First-principles data

- RhYGe(110) surface in Pnma, 5.4 Å thin film: DFT-HSE06 calculated energy band gap 0.00 eV
- Cd2Mg2S3Se in Cm, neutral vacant Mg site (next to 4 S), 32 atoms per supercell: MGGAC net spin magnetic moment per cell 1.949 μ_B, largest atomic spin magnetic moment 0.366 μ_B
- ZrNbVGe6 in P2: PET-OMat-S (machine-learned potential) G_H 82.64 GPa, VRH Young's modulus 204.5 GPa, maximum zone-centre phonon frequency ω_max of the modelled cell 257.2 1/cm, E_mix (ref. Zr2VGe6 and Nb2VGe6, both C222) -2.574 meV per atom, Poisson's ratio (Voigt–Reuss–Hill average) 0.237, polycrystalline P-wave velocity 5.671 km/s
- Ge3Zr2TiO9 in P3, B incorporated on the Ge sublattice (site 2 of 3), site fraction 1/9: DFT-PBEsol substitution energy 0.70 eV
- Mn2La3Sb3O14 in R-3m, Sn incorporated on the Sb sublattice, site fraction 1/6: DFT (LDA) calculated energy separation between the highest filled and lowest empty states 0.000 eV
- AuAl in Pnma, (100) surface, 12.4 Å film: DFT-r2SCAN work function φ 4.41 eV
- In5Cl3I2 in C2/m: DFT-r2SCAN volume per atom 36.2 Å^3/atom
- Zn6PdSc2 in C2/m: DFT-r2SCAN volume per atom 16.2 Å^3/atom
- CuNb5(110) surface in P4/mmm, 9.3 Å thin film: DFT-HSE06 calculated energy band gap 0.00 eV
- beta-NiB4O7, Si incorporated on the B sublattice (site 2 of 2), site fraction 1/16: DD-r2SCANH calculated energy separation between the highest filled and lowest empty states 1.115 eV, net spin magnetic moment per cell 7 μ_B, largest atomic spin magnetic moment 1.791 μ_B
- MnCeSi in P4/nmm: DFT-PBEsol lattice parameter a 4.096 angstrom, unit-cell parameter c 6.390 angstrom [lab value: a = 4.125 Å]
- Mg5SrP4 in P-3m1: DFT-HSE06 calculated largest energy gap near the Fermi level 1.902 eV, calculated energy separation between the highest filled and lowest empty states 1.902 eV
- CoCr3Te4Br4 in P1: rVV10 E_form -0.49 eV per atom
- PbSnO3 in R-3, (11-20) surface, 8.2 Å film: DFT-r2SCAN average nearest-neighbor distance 2.090 angstrom, height difference between the highest and lowest nuclei in the film 7.386 angstrom, closest atom–atom distance 2.003 angstrom
- MgBa2B2O6 in R-3m, Cl incorporated on the O sublattice, site fraction 1/24: DFT (LDA) (remark: doubtful: it includes the strain energy of another functional's geometry) substitution energy 5.63 eV
- Ir4FeRu4(110) surface in I4/mmm, 11.3 Å thin film: r2SCAN+rVV10 magnetic moment 0.34 Bohr magnetons per atom